Calculated properties

GGA-PBEsol gives famatinite-type Cu3AsSe4 ((110)-plane biaxial strain: +1.5%) an atomic volume of 21.3 Å³ per atom.

GGA-PBEsol gives tetragonal BaVMnP2 (I-4m2, tetragonal) ((001)-plane biaxial strain: -2.25%) an atomic volume of 18.2 Å³ per atom.

LDA gives InSe2 (P-3m1) an atomic volume of 22.6 Å³ per atom.

GGA-PBEsol gives rhombohedral Ga2Al2B3P7 (R3m, rhombohedral) an atomic volume of 16.4 Å³ per atom.

EAM (force field) gives orthorhombic Ti2Pt3Ni3 (Pmmm, orthorhombic) (+0.5% [010] uniaxial strain) an atomic volume of 13.7 Å³ per atom.

GGA-PBEsol predicts that tetragonal Sr4CaZn (P4/mmm, tetragonal) ((001)-plane biaxial strain: -3.6%) has an atomic volume of 39.9 Å³ per atom.

r²SCAN gives tetragonal CaNi2As2 (P4/nmm, tetragonal) an atomic volume of 16.2 Å³ per atom.

GGA-PBEsol predicts that trigonal Ca2CoZnO2S2 (P3m1, trigonal) has an atomic volume of 16.4 Å³ per atom.

MACE-MPA-0 (machine-learned potential) predicts that orthorhombic VW2Si6 (Immm, orthorhombic) (-0.8% [100] uniaxial strain) has an atomic volume of 13.3 Å³ per atom.

HSE03 predicts that tetragonal Sr2PtAuGa12 (I4/mmm, tetragonal) has an atomic volume of 20.1 Å³ per atom.

MACE-MPA-0 (machine-learned potential) predicts that orthorhombic ZrTiMn2Co2 (C222_1, orthorhombic) has an atomic volume of 13.3 Å³ per atom.

SevenNet-0 (machine-learned potential) gives rhombohedral SrB2PtO6 (R-3, rhombohedral) ((0001)-plane biaxial strain: -1.2%) an atomic volume of 11.8 Å³ per atom.

Experiment gives VAu2 (Cmcm) a volume of 15.93 Å³/atom (diffraction). r²SCAN predicts that orthorhombic VAu2 (Immm, orthorhombic) (remark: not the ground state; doubtful: it relaxed to a cell whose proportions differ from the given one's by over 8%) has an atomic volume of 16.7 Å³ per atom.

rVV10 gives monoclinic NbW2S3Te3 (Cm, monoclinic) ((100)-plane biaxial strain: +1.2%) an atomic volume of 23.8 Å³ per atom.

GGA-PBEsol predicts that tetragonal MgZnHg2Te4 (I-42m, tetragonal) ((001)-plane biaxial strain: +3%) has an atomic volume of 33.0 Å³ per atom.

HSE predicts that RbCuMgS2 (Cmme) has an atomic volume of 24.8 Å³ per atom.

HSE predicts that orthorhombic Cu2CdGeS2Te2 (Fmm2, orthorhombic) (+0.75% [001] uniaxial strain) has an atomic volume of 24.3 Å³ per atom.

GGA-PBEsol gives weberite-type Gd3NbO7 (C222_1, orthorhombic) an atomic volume of 13.5 Å³ per atom.

LDA predicts that rhombohedral SrPb2Sb2 (R-3m, rhombohedral) has an atomic volume of 32.8 Å³ per atom.

In experiments on unstrained Co2B (I4/mcm), the volume is 8.85 Å³/atom (diffraction). GGA-PBEsol predicts that tetragonal Co2B (I4/mcm, tetragonal) ((001)-plane biaxial strain: +2.4%) has an atomic volume of 8.5 Å³ per atom.

PET-MAD-S 1.6 (machine-learned potential) predicts that monoclinic VNbCN (C2/m, monoclinic) (at p = 9 GPa) has an atomic volume of 9.8 Å³ per atom.

SCAN+rVV10 gives trigonal TaSn3S5Te3 (P3m1, trigonal) an atomic volume of 24.6 Å³ per atom.

GGA-PBEsol gives YbCo2Ga2 (I4/mmm) (-3% biaxial strain in the (001) plane) an atomic volume of 15.2 Å³ per atom.

r2SCAN+D3(BJ)-ATM+SOC predicts that tetragonal WAl4 (I4/m, tetragonal) has an atomic volume of 14.9 Å³ per atom.